According to HSE06+D3, cubic C6 N4 (Pm3̄m) (remark: doubtful: two programs disagree under rVV10) has an energy relative to the P21/c structure of -370.8 meV/atom.
At the DFT-PBEsol level, Cd5Sn3 (P4/mmm) shows a density of states within about 0.2 eV of the Fermi level of 0.379 states/eV per atom.
According to DFT-PBEsol, alpha-Zn₃P₂ (P4₂/nmc) (+1.2% [001] uniaxial strain) (remark: doubtful: the gap is so narrow that the bands may be inverted) has an electron effective mass of 0.15 m_e.
According to PET-OMat-S (machine-learned potential), hexagonal Cr1 N1 Zr2 (P6₃/mmc) (remark: not the ground state; without LO-TO splitting) has a highest zone-center phonon of 475 cm-1.
At the DFT-PBEsol level, tetragonal Ge1 Hf1 N2 O1 (I4mm) shows a formation energy of -1.24 eV/atom.
In the lab, unstrained Co0.25Pt0.75 (Pm-3m) shows a saturation moment per atom of 0.61 μB. At the HISS level, CoPt3 (P4/nmm) (on the lattice of CoMn3) shows a magnetic moment of 0.69 μB/atom.
At the WC level, orthorhombic F3 Ga1 H3 N1 (Aem2) ((010) in-plane biaxial strain of +0.75%) shows a calculated band gap of 5.47 eV.
According to DFT-PBEsol, LiTlO (Pmmn) has an electron effective mass of 0.43 m_e.
According to HSE06+D3, monoclinic Hf1 O5 Se1 Zr1 (Pm) (remark: doubtful) has a hole mass (harmonic mean over directions) of 0.661 m_e.
At the BEEF-vdW level, cubic ordered Hf₀.₇₅Ti₀.₂₅O₂ (Pm3̄m) shows a formation energy of -3.30 eV/atom.
At the SevenNet-l3i5 (machine-learned potential) level, cubic Al1 Cu2 Ti1 (Pm3̄m) shows a shear modulus (Hill average) of 22.97 GPa, a Young's modulus (Hill average) of 64.75 GPa, a highest zone-centre vibration of the computed cell of 304.4 cm⁻¹, an energy relative to the Fm-3m order of 82.25 meV/atom and a Poisson's ratio (Hill average) of 0.409.
According to vdW-DF-cx, monoclinic B2 Ba2 Mn1 O6 (C2/m) (magnetic moments reversed on every other (010) plane) has a largest spin moment on one atom of 4.548 μB.